Within GGA-PBEsol, rhombohedral Sc4PtNi3 intermetallic in R-3m is found to have a volume of 15.8 Å³ per atom.
Within r2SCAN+SOC, hexagonal CaZnPb intermetallic in P63mc is found to have a volume of 24.7 Å³ per atom.
tetragonal HfPt2Pb intermetallic in P4/mmm was studied in r2SCAN meta-GGA, where its volume equals 19.0 Å³ per atom.
Within PET-OMat-S (machine-learned potential), tetragonal titanium niobium antimonide (TiNbSb) in P4/nmm is found to have a volume of 18.9 Å³ per atom.
monoclinic K2I3Br in C2/m was studied in MACE-MPA-0 (machine-learned potential), where its volume equals 52.8 Å³ per atom.
GeSiO4 in P-421m was studied in SevenNet-l3i5 (machine-learned potential), where its volume equals 8.8 Å³ per atom.
monoclinic PbGeN6Br2 in Pm was studied in HSE06 hybrid DFT (remark: doubtful: it relaxed to a cell whose proportions differ from the given one's by over 8%), where its volume equals 19.4 Å³ per atom.
When AlScO3 (Pnma) is measured, the volume is 9.30 Å³/atom (283 K, diffraction). AlScO3 perovskite in Pnma was studied in r2SCAN meta-GGA, where its volume equals 9.3 Å³ per atom.
Experimentally, ScTe (P63/mmc) has a volume of 24.71 Å³/atom (293 K, diffraction). ScTe in Fm-3m was studied in r2SCAN meta-GGA, where its volume equals 25.6 Å³ per atom.
monoclinic zirconium platinum germanide (Zr2PtGe) in P21/m was studied in r2SCAN meta-GGA, where its volume equals 19.4 Å³ per atom.
monoclinic ScHOSe in P21/m was studied in GGA-PBEsol, where its volume equals 14.0 Å³ per atom.
rhombohedral ZrHf2S3Se3 in R3 was studied in r2SCAN+D3(BJ), where its volume equals 23.8 Å³ per atom.